{"compound": "ScP3O9", "space_group": "Cc, #9", "method": "r²SCAN", "volume [A^3/atom]": 13.3, "lab value": "ScP3O9 (I-43d): volume 14.24 Å³/atom (diffraction)"}
{"compound": "GdThTe6", "space_group": "Pm", "method": "r2SCAN+rVV10", "volume [A^3/atom]": 34.5}
{"compound": "TlNiS", "space_group": "P2_1/c, #14", "method": "r2SCAN+rVV10", "K_0 [GPa]": 42}
{"compound": "La2Rh3Ga", "space_group": "R-3m, #166", "system": "(0001) surface", "method": "BEEF-vdW, on RPBE's structures", "E_ads of CO (BEEF-vdW) [eV]": -2.28}
{"compound": "RbV4O8", "space_group": "I4/m", "method": "r²SCAN", "magnetic moment [μ_B/atom]": 0.38}
{"compound": "InNb6Te3Se5", "space_group": "P-6, #174", "method": "r2SCAN+rVV10", "shear modulus [GPa]": 51, "tensile modulus [GPa]": 127}
{"compound": "CsGe26Te27", "space_group": "Fm-3m", "system": "no spin", "method": "HSEsol", "heat of formation [eV atom⁻¹]": -0.05}
{"compound": "rock-salt CaO", "space_group": "Fm-3m", "method": "r2SCAN+rVV10", "electron effective mass m* [m0]": 0.57, "lab value": "CaO (phase not stated): electron mass 0.68 m_e (700 to 800 K, polaron, Hall mobility)"}
{"compound": "Ti3AlC2 MAX phase", "system": "(0001) surface", "method": "the study of a molecule's splitting in DFT (r2SCAN, on a path from the gas that only a learned potential relaxed)", "remark": "on the Ti side of (0001)", "r²SCAN barrier height E_b for dissociative chemisorption of gaseous H2O [eV]": 0.00}
{"compound": "CdSnBiAs", "space_group": "R3m, #160", "method": "r2SCAN+rVV10", "volume [A^3/atom]": 33.0}
{"compound": "ordered Hf2.5Zr0.5C2", "space_group": "C2/m, #12", "method": "r²SCAN", "shear modulus [GPa]": 99, "tensile modulus [GPa]": 251}
{"compound": "TlNbOI4", "space_group": "C2, #5", "method": "optB86b-vdW", "D_calc [g/cc]": 6.09, "energy relative to competing phases [meV/atom]": -8}
{"compound": "NaBaCa", "space_group": "P4/nmm, #129", "method": "r2SCAN+rVV10", "average surface energy of the equilibrium crystal shape [J m-2]": 0.34, "particle flatness (Wulff model)": 1.291, "equilibrium crystal shape (ECS) elongation": 1, "sphericity (Wulff construction)": 0.94, "formation energy of a 5 nm nanoparticle [eV atom⁻¹]": 0.147}
{"compound": "orthorhombic perovskite DyCoO3", "method": "r2SCAN+U", "volume [A^3/atom]": 10.2, "lab value": "volume 10.35 Å³/atom (diffraction)"}
{"compound": "BiRhTe", "space_group": "P2_13, #198", "method": "r2SCAN+rVV10", "D_calc [g/cc]": 10.42, "energy relative to competing phases [meV/atom]": -79, "cohesive energy [eV atom⁻¹]": 4.03, "lab value": "BiRhTe (pyrite type): density 10.61 g/cm³ (298 K, X-ray density)"}
{"compound": "ErTl7", "space_group": "Fm-3m, #225", "method": "r2SCAN+rVV10", "D_calc [g/cc]": 12.21, "energy relative to competing phases [meV/atom]": 30, "N(E_F) [per eV per atom]": 0.44}
{"compound": "ordered In0.125Ga0.875N", "space_group": "F-43m, #216", "system": "neutral N vacancy, N-rich chemical potentials", "method": "r²SCAN", "formation energy E_f [eV]": 2.34}
{"compound": "YPd2Ga", "space_group": "Pnma", "system": "(100) surface", "method": "r²SCAN", "electron work function [eV]": 2.89}
{"compound": "MgPt2Si2", "space_group": "C2/m, #12", "method": "r²SCAN", "K_0 [GPa]": 147}
{"compound": "Pt11AlGe24", "space_group": "P2/m, #10", "method": "r²SCAN", "shear modulus [GPa]": 57, "tensile modulus [GPa]": 146}
{"compound": "TaNbO2N2", "space_group": "C2/m, #12", "method": "HSE06", "computed minimum direct band gap [eV]": 3.14, "computed band gap including spin-orbit coupling [eV]": 3.05}
{"compound": "Er2MgTe4", "space_group": "Fd-3m, #227", "method": "HSE06", "remark": "4f levels left out", "computed minimum direct band gap [eV]": 1.29}
{"compound": "Y3As2Te", "space_group": "P-3m1", "system": "interstitial N", "method": "r2SCAN+rVV10", "interstitial nitrogen binding energy [eV]": -0.03, "partial atomic volume of a single added N atom [Å³]": 17.1, "change in the cell's net magnetic moment due to a single nitrogen interstitial [μ_B]": 0.00}
{"compound": "CeHf3O8", "space_group": "P-1, #2", "method": "HSE06", "computed minimum direct band gap [eV]": 3.94, "computed band gap including spin-orbit coupling [eV]": 3.83}